DFT results

According to DFT (PBEsol), BaAg2GeS4 (space group I-42m) has a lattice constant a of 6.733 Å, a lattice constant c of 8.082 Å, a density of 5.021 g/cm³, a mean distance to the nearest neighbour of 2.432 Å, a shortest distance from Ag to its first shell of neighbours of 2.554 Å and a longest distance from Ag to its first shell of neighbours of 2.554 Å. When it is measured, a = 6.82 Å (tetragonal) and the density is 4.898 g/cm³ (tetragonal, calculated from X-ray cell).
According to DFT (PBEsol), L12 Pt3Ag (space group Pm-3m) has a lattice constant a of 3.940 Å, a density of 18.82 g/cm³, a mean distance to the nearest neighbour of 2.786 Å, a shortest distance from Ag to its first shell of neighbours of 2.786 Å and a longest distance from Ag to its first shell of neighbours of 2.786 Å. Experimentally, it has a = 3.9 Å (AuCu3 I type (L1_2)).
At the PBE+D3(BJ) level, SnPtTe4 (space group P2/m) (under uniaxial strain of -1% in the [010] direction) shows a lattice constant a of 5.401 Å, a lattice constant b of 4.098 Å, a lattice constant c of 7.284 Å, a density of 8.492 g/cm³, a mean distance to the nearest neighbour of 2.771 Å and a shortest distance from Sn to its first shell of neighbours of 2.961 Å.
At the r2SCAN meta-GGA level, AuAg2CuIn12 (space group Pmm2) shows a lattice constant a of 4.682 Å, a lattice constant b of 5.974 Å, a lattice constant c of 14.00 Å, a density of 7.863 g/cm³, a mean distance to the nearest neighbour of 2.788 Å and a shortest distance from Au to its first shell of neighbours of 2.785 Å.
According to DFT (PBE), LiScMn2O4 (space group Pmmm) has a lattice constant a of 3.706 Å, a lattice constant b of 3.814 Å, a lattice constant c of 5.953 Å, a density of 4.456 g/cm³ and a mean distance to the nearest neighbour of 2.000 Å.
At the DFT (PBEsol) level, Mg2AgCd (space group Fm-3m) shows a lattice constant a of 6.705 Å, a density of 5.925 g/cm³, a mean distance to the nearest neighbour of 2.903 Å, a shortest distance from Cd to its first shell of neighbours of 2.903 Å and a longest distance from Cd to its first shell of neighbours of 2.903 Å.
According to r2SCAN meta-GGA, RuAl2 (space group Fddd) (under uniaxial strain of +2% in the [100] direction) has a lattice constant a of 4.798 Å, a lattice constant b of 7.954 Å, a lattice constant c of 8.740 Å, a density of 6.175 g/cm³, a mean distance to the nearest neighbour of 2.568 Å and a shortest distance from Ru to its first shell of neighbours of 2.568 Å. When RuAl2 (orthorhombic TiSi2 type, Fddd) is measured, a = 8.011, b = 4.716, c = 8.788 Å (ceramic, powder XRD, on the paper's own axes). When unstrained RuAl2 (Fddd) is measured, the density is 6.206 g/cm³ (X-ray).
At the DFT (PBE) level, Si2CGe (space group P-4m2) (under biaxial strain of +2% in the (001) plane) shows a lattice constant a of 3.526 Å, a lattice constant c of 5.067 Å, a density of 3.711 g/cm³, a mean distance to the nearest neighbour of 2.104 Å, a shortest distance from Si to its first shell of neighbours of 2.026 Å and a longest distance from Si to its first shell of neighbours of 2.026 Å.
At the rev-vdW-DF2 level, InAgO (space group Pma2) (under uniaxial strain of +1.6% in the [010] direction) shows a lattice constant a of 6.860 Å, a lattice constant b of 4.083 Å, a lattice constant c of 8.194 Å, a density of 6.908 g/cm³, a mean distance to the nearest neighbour of 2.150 Å and a shortest distance from In to its first shell of neighbours of 2.163 Å.
At the DFT (PBE) level, ordered GaP0.4As0.6 (space group I-4m2) shows a lattice constant a of 3.995 Å, a lattice constant c of 28.23 Å, a density of 4.682 g/cm³, a mean distance to the nearest neighbour of 2.440 Å, a shortest distance from Ga to its first shell of neighbours of 2.409 Å and a longest distance from Ga to its first shell of neighbours of 2.472 Å.
At the DFT (PBE) level, Ba3ZrTi2O9 (space group Cmmm) (under uniaxial strain of +0.8% in the [100] direction) shows a lattice constant a of 5.835 Å, a lattice constant b of 17.34 Å, a lattice constant c of 4.114 Å, a density of 5.929 g/cm³, a mean distance to the nearest neighbour of 2.180 Å and a shortest distance from O to its first shell of neighbours of 1.984 Å.
According to PBE+D3(BJ), ordered SnS1.5Se0.5 (space group P3m1) has a lattice constant a of 3.708 Å, a lattice constant c of 11.78 Å, a density of 4.882 g/cm³, a mean distance to the nearest neighbour of 2.612 Å, a shortest distance from S to its first shell of neighbours of 2.591 Å and a longest distance from S to its first shell of neighbours of 2.600 Å.
At the DFT (PBEsol) level, Nb3Al5 (space group Pmmm) shows a lattice constant a of 3.836 Å, a lattice constant b of 4.022 Å, a lattice constant c of 8.312 Å, a density of 5.356 g/cm³, a mean distance to the nearest neighbour of 2.747 Å and a shortest distance from Al to its first shell of neighbours of 2.700 Å.
At the DFT (PBEsol) level, vacancy-ordered double perovskite Cs2TiCl6 (under 1.5 GPa) shows a lattice constant a of 9.871 Å, a density of 3.635 g/cm³, a mean distance to the nearest neighbour of 2.591 Å, a shortest distance from Cl to its first shell of neighbours of 2.333 Å, a longest distance from Cl to its first shell of neighbours of 2.333 Å and a change in volume of -8.765 %. Measurements on Cs2TiCl6 (Fm-3m) at ambient pressure find a = 10.235 Å (powder X-ray diffraction) and a density of 3.28 g/cm³ (298 K).
According to DFT (PBE), HfMoO5 (space group Pm) (under biaxial strain of -3% in the (001) plane) has a lattice constant a of 3.857 Å, a lattice constant b of 3.680 Å, a lattice constant c of 6.682 Å, a density of 6.265 g/cm³, a mean distance to the nearest neighbour of 1.877 Å and a shortest distance from Hf to its first shell of neighbours of 1.961 Å.
According to DFT (PBE), HoFe2SiC (space group Cmcm) has a lattice constant a of 3.729 Å, a lattice constant b of 10.39 Å and a lattice constant c of 6.748 Å.
At the PBE+U level, BaBe2V2O8 (space group P-3m1) shows a lattice constant a of 5.406 Å and a lattice constant c of 7.688 Å.
According to DFT (PBEsol), LiAlO2 (space group P41212) (under biaxial strain of +0.5% in the (001) plane) has a lattice constant a of 5.199 Å, a lattice constant c of 6.239 Å, a density of 2.596 g/cm³, a mean distance to the nearest neighbour of 1.809 Å, a shortest distance from Al to its first shell of neighbours of 1.764 Å and a longest distance from Al to its first shell of neighbours of 1.777 Å. In the lab, unstrained LiAlO2 (γ, P41212) shows a density of 2.55 g/cm³. In the lab, unstrained LiAlO2 (γ, tetragonal, P41212) shows a = 5.169, c = 6.268 Å.
At the PBE+U level, V2Pb2O6F (space group P1) shows a lattice constant a of 7.294 Å, a lattice constant b of 7.427 Å and a lattice constant c of 7.429 Å.
According to r2SCAN+D3(BJ), SnWS3Se (space group P3m1) (under biaxial strain of +1% in the (0001) plane) has a lattice constant a of 3.436 Å, a lattice constant c of 12.36 Å, a density of 6.276 g/cm³, a mean distance to the nearest neighbour of 2.529 Å, a shortest distance from Sn to its first shell of neighbours of 2.556 Å and a longest distance from Sn to its first shell of neighbours of 2.562 Å.
At the DFT (PBE) level, In2AlGaO6 (space group R3) (+1.2% biaxial strain in the (0001) plane) shows a lattice constant a of 5.354 Å, a lattice constant c of 13.81 Å, a density of 6.139 g/cm³, a mean distance to the nearest neighbour of 2.008 Å, a shortest distance from In to its first shell of neighbours of 2.117 Å and a longest distance from In to its first shell of neighbours of 2.327 Å.
At the DFT (PBEsol) level, rock-salt GeS (space group Fm-3m) shows a lattice constant a of 5.336 Å, a density of 4.576 g/cm³, a mean distance to the nearest neighbour of 2.668 Å, a shortest distance from Ge to its first shell of neighbours of 2.668 Å and a longest distance from Ge to its first shell of neighbours of 2.668 Å. In experiments on GeS (amorphous), the density is 3.31 g/cm³.
At the DFT (PBEsol) level, Pt3Zn3Sn2 (space group Pmm2) shows a lattice constant a of 4.086 Å, a lattice constant b of 5.732 Å, a lattice constant c of 5.744 Å, a density of 12.57 g/cm³, a mean distance to the nearest neighbour of 2.641 Å and a shortest distance from Sn to its first shell of neighbours of 2.769 Å.
At the DFT (PBEsol) level, ordered Sn1.5Si3.5C (space group P3m1) shows a lattice constant a of 3.915 Å, a lattice constant c of 18.93 Å, a density of 3.811 g/cm³, a mean distance to the nearest neighbour of 2.253 Å, a shortest distance from Sn to its first shell of neighbours of 2.130 Å and a longest distance from Sn to its first shell of neighbours of 2.589 Å.
According to PBE+U, YNiSn2O7 (space group Cmme) has a lattice constant a of 7.774 Å, a lattice constant b of 13.66 Å and a lattice constant c of 5.134 Å.
At the DFT (PBE) level, MoSiC2 (space group P63mc) (under biaxial strain of -2% in the (0001) plane) shows a lattice constant a of 3.051 Å, a lattice constant c of 11.30 Å, a density of 5.394 g/cm³, a mean distance to the nearest neighbour of 1.919 Å, a shortest distance from Si to its first shell of neighbours of 1.854 Å and a longest distance from Si to its first shell of neighbours of 1.952 Å.
At the DFT (PBEsol) level, InGa2Sb2Bi (space group P3m1) shows a lattice constant a of 4.471 Å, a lattice constant c of 10.96 Å, a density of 6.187 g/cm³ and a mean distance to the nearest neighbour of 2.688 Å.
According to DFT (PBEsol), Ni2AuInBi (space group P3m1) has a lattice constant a of 4.361 Å, a lattice constant c of 5.388 Å, a density of 11.94 g/cm³ and a mean distance to the nearest neighbour of 2.618 Å.
According to DFT (PBE), CuPt-type In0.5Ga0.5P (under biaxial strain of -1% in the (0001) plane) has a lattice constant a of 4.013 Å, a lattice constant c of 20.03 Å, a density of 4.397 g/cm³, a mean distance to the nearest neighbour of 2.425 Å, a shortest distance from Ga to its first shell of neighbours of 2.375 Å and a longest distance from Ga to its first shell of neighbours of 2.436 Å.
At the DFT (PBE) level, ordered AgTa0.5Nb0.5O3 (space group R3) (under biaxial strain of +1% in the (0001) plane) shows a lattice constant a of 5.625 Å, a lattice constant c of 13.85 Å, a density of 7.687 g/cm³, a mean distance to the nearest neighbour of 2.040 Å, a shortest distance from Nb to its first shell of neighbours of 1.923 Å and a longest distance from Nb to its first shell of neighbours of 2.121 Å.
At the r2SCAN meta-GGA level, Sn3Si4C5Ge2 (space group Cm) shows a lattice constant a of 13.30 Å, a lattice constant b of 3.178 Å, a lattice constant c of 10.05 Å, a density of 5.271 g/cm³, a mean distance to the nearest neighbour of 2.039 Å and a β of the conventional cell of 92.05 °.
According to DFT (PBE), WGa2B2 (space group Imm2) (under biaxial strain of -0.8% in the (100) plane) has a lattice constant a of 3.256 Å, a lattice constant b of 7.054 Å, a lattice constant c of 5.538 Å, a density of 9.007 g/cm³, a mean distance to the nearest neighbour of 2.045 Å and a shortest distance from B to its first shell of neighbours of 1.705 Å.